Q: What does r²SCAN+U give for Li₈Mn₃O₁₅Sn₄ (#8)?
A: The shear modulus is 45 GPa and the Young's modulus is 117 GPa.

Task: estimate the r2SCAN result for AgRuV₂ (#119).
Answer: calculated band gap 0.0 eV

Q: What does r²SCAN+rVV10 give for the (110) surface of PdS2O7 (Cmcm)?
A: The surface energy is 0.2 J/m2.

Q: What does r2SCAN give for Ge₂Sn₂Te₃ (#166)?
A: The density is 5.74 g/cm³, the energy above competing phases is 98 meV/atom, the cohesive energy is 3.07 eV/atom and the states at Fermi level is 0.12 per eV per atom.

Task: estimate the r2SCAN result for Al₃IrMo (#62).
Answer: volume 14 Å³/atom

Q: What does r2SCAN give for AsGaGe₂ (#160)?
A: The shear modulus is 51 GPa and the Young's modulus is 123 GPa.

Q: What does r²SCAN+U give for O₆RbU₂ (#99)?
A: The shear modulus is 62 GPa and the Young's modulus is 164 GPa.

Q: What does r²SCAN+rVV10 give for Ir3BSb (P-1)?
A: The density is 15.15 g/cm³, the energy above competing phases is 115 meV/atom, the cohesive energy is 6.51 eV/atom and the states at Fermi level is 0.46 per eV per atom.

Task: estimate the r²SCAN+U result for Fe₃NaO₉Pt₂ (#167).
Answer: gain of the lowest order found, collinear or not, over the try's own 17.6 meV per magnetic atom, gain of a non-collinear order with the crystal held 20.0 meV per magnetic atom, angle between the nearest spins that lie on no one line 120 °, gain of a non-collinear order over the lowest collinear one 17.6 meV per magnetic atom, gain of a non-coplanar order over the lowest flat or collinear one 0.0 meV per magnetic atom and lead of the lowest order, collinear or not, over parallel spins 244 meV per magnetic atom

Task: estimate the rev-vdW-DF2 result for C₄I₅K₄Pt₂Rb₅ (#12).
Answer: volume 37 Å³/atom

Q: What does r2SCAN give for the (111) face of B₁₁PSi₂ (#8) (remark: may be polar)?
A: The surface energy is 2.8 J/m2.

Task: estimate the r2SCAN result for lithium rhodate(IV) (#12).
Answer: shear modulus 52 GPa and Young's modulus 136 GPa

Q: What does r²SCAN+rVV10 give for famatinite Cu₃S₄Sb (#121)?
A: The energy of formation is -0.3 eV/atom.
Measurements on it find a formation enthalpy of -248 kJ/mol (powder, 298 K, EMF).

Task: estimate the HSE06 result for CaLi₃MnN₃ (#148).
Answer: calculated band gap 2.8 eV
Measurements on it find a band gap of 1.19 eV (powder, diffuse reflectance).

Q: What does r2SCAN give for Cr₃Ni₃Pd (#44) (no spin)?
A: The energy of formation is 0.3 eV/atom.

Q: What does r2SCAN give for Bi₂CaO₆Si (#14)?
A: The net moment is 0.0 μB/atom.

Q: What does r2SCAN give for Al₈Co₄Ni₃Rh₉ (#51)?
A: The volume is 13 Å³/atom.

Q: What does r²SCAN+rVV10 give for LaYNiS5 (P21/m)?
A: The calculated band gap is 0.2 eV.

Q: What does r2SCAN give for AlB₂O₆Y (#148)?
A: The calculated band gap is 6.1 eV.

Q: What does r²SCAN+U give for Mn₂O₅W (#2)?
A: The density is 5.39 g/cm³ and the energy above competing phases is 56 meV/atom.

Q: What does PBEsol give for AlCo₂Fe (#225)?
A: The net moment is 1.2 μB/atom.
Measurements on it find a saturation moment per atom of 1.32 μB (L2_1, 4 K).

Task: estimate the r2SCAN result for CuSc3O6 (P-1).
Answer: density 4.52 g/cm³, energy above competing phases 36 meV/atom and cohesive energy 6.32 eV/atom

Task: estimate the r2SCAN result for Nb3Mn2C (P4132).
Answer: energy of formation -0.2 eV/atom

Q: What does r2SCAN give for Ta4Nb2MnFe6H3 (R32)?
A: The shear modulus is 85 GPa and the Young's modulus is 218 GPa.